Simulation summary

AlIrF₆ (No. 148) | HSE06 | calculated band gap 4.50 eV
RaSr2Se3 (P-3m1) | DD-r²SCANH | calculated band gap 3.67 eV
Pb₂Si₃C₄Ge (No. 119), fixed Sn₂Si₃C₄Ge cell | PBEsol+SOC | calculated band gap 0.00 eV
Na₂ZnSnS₄ (No. 121) | HSE06 | calculated band gap 2.56 eV [lab value: Na2ZnSnS4 (tetragonal, I-4): band gap 3.1 eV]
NbTiGe₂ (No. 10), fixed HfTiGe₂ cell | HSE06 | calculated band gap 0.00 eV
Ta₄NiIr₇ (No. 12), (001) plane strained biaxially by +2% | HSE06 | calculated band gap 0.00 eV
Al₂BAs₃ (No. 119), fixed Al₂BP₃ cell | B3LYP | calculated band gap 2.04 eV
Mg₂ZnCdPt₂O₈ (No. 44), +1% [010] uniaxial strain, lateral dimensions fixed | DD-RSH-CAM | calculated band gap 3.98 eV
trimanganese silicide (No. 221) | HSE06 | calculated band gap 0.00 eV [lab value: Mn3Si (Fm-3m): band gap 0 eV (a metal, no gap)]
cassiterite (tin dioxide), +1.2% [001]/[110] shear strain | MGGAC | calculated band gap 2.40 eV [lab value: unstrained SnO2 (rutile, P42/mnm): band gap 3.8 eV (powder, UV-vis-NIR diffuse reflectance)]
HIrS₂ (No. 160) | PBEsol | calculated band gap 1.18 eV
MgCdCu₂O₄ (No. 160) | WC | calculated band gap 0.00 eV
Sc4O4I3Br (Cm) | HSE06+D3(BJ) | calculated band gap 3.08 eV
InAl₂BN₄ (No. 111) | HLE17 | calculated band gap 2.46 eV
sodium gallium hydride (No. 63) | HSE06 | calculated band gap 5.93 eV
Al₂SeSBr₂ (No. 2) | HSE12+SOC | calculated band gap 4.57 eV
Fr₂AgAsCl₆ (No. 225), (001) plane strained biaxially by +2.4% | DD-RSH-CAM | calculated band gap 2.97 eV
ScAlIr2 (P4/mmm) | PBEsol | calculated band gap 0.00 eV
CsCu2Cl2I (P21/m) | HSE06 | calculated band gap 3.48 eV
Tl₂O₂ClI (No. 25) | HSE06+D3(BJ) | calculated band gap 0.72 eV
Ga₂PSb (No. 8), fixed Ga₂AsSb cell | optB88-vdW | calculated band gap 0.00 eV
Ba₂CaO₃ (No. 71), fixed Ba₂SrO₃ cell | WC | calculated band gap 2.15 eV
RbNa2CuO2 (I4/mmm), on the lattice of CsNa2CuO2 | LC-ωPBE | calculated band gap 8.47 eV
TlTeS (No. 1), (001) biaxial strain, ε∥ = +2.25%, ε⊥ = 0 | DD-r²SCANH | calculated band gap 1.79 eV